According to r²SCAN, AuMgBa [P-62m, No. 189] (-1.5% [11-20] uniaxial strain) has a mean transverse normal strain of 1.222 %. According to AM05, LiTaO3 [Cmmm] has a harmonic average of the effective mass of holes over crystal directions of 2.041 mₑ. According to MACE-MPA-0 (machine-learned potential), TaNbInSi [P-3m1] has an elastic stiffness constant C44 of 92.88 GPa, a ν_VRH of 0.341, a longitudinal sound velocity vl (polycrystalline) of 4.479 km/s, a S-wave velocity of the polycrystalline material of 2.200 km/s and an elastic Debye temperature θD of 275.1 K. According to r2SCAN+D3(BJ), C9H5F3MoO3 [P1] (at 4 GPa) has an a-axis length of 5.949 Å, a b-axis lattice constant of 6.048 Å, a c-axis lattice parameter of 6.421 Å, a D_calc of 2.526 g cm⁻³, an average nearest-neighbor distance of 1.192 Å and a shortest H nearest-neighbour distance of 1.072 Å. When C9H5F3MoO3 (P1) is measured, a = 6.453, b = 6.544, c = 6.785 Å (single crystal, 123 K, single-crystal X-ray diffraction, on the paper's own axes).